{"formula": "SrCd2Sb2", "sg": "P-3m1", "xc": "DFT (PBE)", "average volume per atom [Å3/atom]": 31.4, "lab value": "volume 30.04 Å³/atom (diffraction)"}
{"formula": "cubic Cu3CdTi4O12 (copper cadmium titanium oxide)", "sg": "Im-3, cubic", "xc": "r2SCAN+U", "a-axis length [angstrom]": 7.397, "lab value": "a = 7.39 Å (diffraction)"}
{"formula": "cubic MgCu2 intermetallic", "sg": "Fd-3m, cubic", "xc": "DFT-LDA", "a-axis length [angstrom]": 6.842, "lab value": "a = 7.037 Å (293 K, X-ray diffraction)"}
{"formula": "BaY2CuO5", "sg": "Pnma", "xc": "HSEsol", "electronic contribution to the dielectric constant": 4.24}
{"formula": "δ-MoN", "sg": "P6_3mc, hexagonal", "xc": "vdW-DF2", "net spin moment [μB per atom]": 0.00}
{"formula": "triclinic WOF4", "sg": "P-1, triclinic", "xc": "MS2", "computed bandgap energy [eV]": 4.81}
{"formula": "antiperovskite MgNi3C", "xc": "RPBE", "a-axis length [angstrom]": 3.851, "lab value": "a = 3.811 Å (cubic antiperovskite)"}
{"formula": "B2 NiAl", "xc": "optB86b-vdW", "ΔE_f [eV per atom]": -0.66, "lab value": "formation enthalpy -118 kJ/mol, or -0.611 eV/atom"}
{"formula": "monoclinic Ba2CuTeO6", "sg": "C2/m, monoclinic", "xc": "optB88-vdW", "average volume per atom [Å3/atom]": 14.6, "lab value": "Ba2CuTeO6 (I4/m): volume 13.50 Å³/atom (diffraction)"}
{"formula": "orthorhombic BaI2", "sg": "Pnma", "xc": "HSE06 hybrid DFT", "ΔE_f [eV per atom]": -2.02, "lab value": "formation enthalpy -602 kJ/mol (298 K)"}
{"formula": "orthorhombic LaFeO3", "sg": "Pnma, orthorhombic", "xc": "HSE06+D3", "spin magnetic moment of Fe [μB]": 3.96, "lab value": "ordered moment 4.6 μB (for Fe)"}
{"formula": "cubic BaZrO3", "case": "using the r²SCAN-relaxed structure", "xc": "QSGW", "computed smallest direct gap [eV]": 6.77, "lab value": "smallest direct gap 5.3 eV (cubic perovskite, Gamma-Gamma)"}